{"compound": "tetragonal CaZrAs (calcium zirconium arsenide)", "space_group": "P4/nmm, no. 129", "method": "r2SCAN meta-GGA", "color coordinate L*": 64, "a* (CIELAB colour)": 8, "CIELAB b*": -1, "C* value in CIELAB color space": 8}
{"compound": "Ti2Ir2Sn", "space_group": "P4/mbm", "method": "r2SCAN meta-GGA", "mean Bader atomic volume of titanium [Å3]": 9.4, "mean Bader atomic volume of iridium [Å3]": 21.8, "mean Bader atomic volume of tin [Å3]": 20.6}
{"compound": "triclinic CuWO₄ (copper tungsten oxide)", "space_group": "P1̄, no. 2", "method": "r2SCAN meta-GGA", "bulk modulus K [GPa]": 75, "experiment": "CuWO4 (triclinic cuproscheelite, P-1): bulk modulus = 139 GPa (high-pressure powder x-ray diffraction)"}
{"compound": "monoclinic Tl₂LaNpSe₄ (thallium lanthanum neptunium selenide)", "space_group": "P2/m, no. 10", "method": "r2SCAN+rVV10", "magnetization M [Bohr magnetons per atom]": 0.00}
{"compound": "rhombohedral Bi₂MnSnO₆ (bismuth manganese tin oxide)", "space_group": "R3, no. 146", "method": "r2SCAN+U", "in-plane (ab) electron effective mass [m_e]": 1.2, "effective electron mass in the c direction [m_e]": 0.70}
{"compound": "Rh4SbAs3", "space_group": "Pm", "method": "r2SCAN meta-GGA", "C46 [GPa]": -0.6}
{"compound": "monoclinic C₂H₈Cl₆CuNZr", "space_group": "P2₁/c, no. 14", "method": "r2SCAN+rVV10", "average Bader charge of N [e]": -1.09, "average Bader charge of H [e]": 0.18, "average Bader charge of Cu [e]": 0.67, "average Bader charge of Zr [e]": 2.40, "average Bader charge of C [e]": 0.25, "average Bader charge of Cl [e]": -0.65}
{"compound": "monoclinic Cu-Au-Ga compound Cu₆Au₃Ga", "space_group": "P2₁/m, no. 11", "method": "r2SCAN meta-GGA", "DOS(EF) [per eV per atom]": 0.28}
{"compound": "Ag2Au8In", "space_group": "C2/m", "method": "r2SCAN meta-GGA", "mean Bader atomic volume of silver [Å3]": 16.4, "mean Bader atomic volume of gold [Å3]": 19.5, "mean Bader atomic volume of indium [Å3]": 17.0}
{"compound": "triclinic C₁₈H₁₅ClN₂", "space_group": "P1̄, no. 2", "method": "r2SCAN+rVV10", "electron occupation of the 3p subshell per chlorine atom": 5.1, "barycentre of the filled part of the Cl 3p band referenced to the valence band edge Ev [eV]": -3.33}
{"compound": "rhombohedral CuLaPCl", "space_group": "R3̄m, no. 166", "method": "r2SCAN+rVV10", "Cl quadrupolar coupling magnitude [MHz]": 1.24, "position of the highest-frequency peak in the chlorine NQR spectrum [MHz]": 0.621}
{"compound": "orthorhombic Li₂O₂ (lithium oxide)", "space_group": "Pnma, no. 62", "method": "r2SCAN meta-GGA", "average Bader charge of Li [e]": 0.89, "average Bader charge of O [e]": -0.89}
{"compound": "monoclinic Fr₅BrF₄", "space_group": "C2/m, no. 12", "method": "r2SCAN+rVV10", "shortest Fr–F distance [Å]": 2.96, "shortest Fr–Br distance [Å]": 3.51}
{"compound": "monoclinic Ca₂NiVO₆ (calcium nickel vanadium oxide)", "space_group": "P2₁/m, no. 11", "method": "HSE06 hybrid DFT", "theoretical band gap [eV]": 0.08}
{"compound": "tetragonal Ca-Pd-Ga compound CaPdGa₃", "space_group": "I4mm, no. 107", "method": "r2SCAN meta-GGA", "volume [Å³/atom]": 19.2}
{"compound": "Ca2Pd3PtGe4", "space_group": "P-4m2", "method": "r2SCAN meta-GGA", "plasma frequency ωp [eV]": 5.16, "rms Fermi velocity ⟨v_F²⟩^(1/2) [×10⁵ m/s]": 6.67, "product of electrical resistivity ρ and carrier mean free path λ [×10⁻¹⁶ Ω m²]": 12.7, "minimum plasma energy ħω_p [eV]": 3.21, "plasma frequency along the direction where it is highest [eV]": 5.90, "ρλ product along the best axis [×10⁻¹⁶ Ω m²]": 9.43}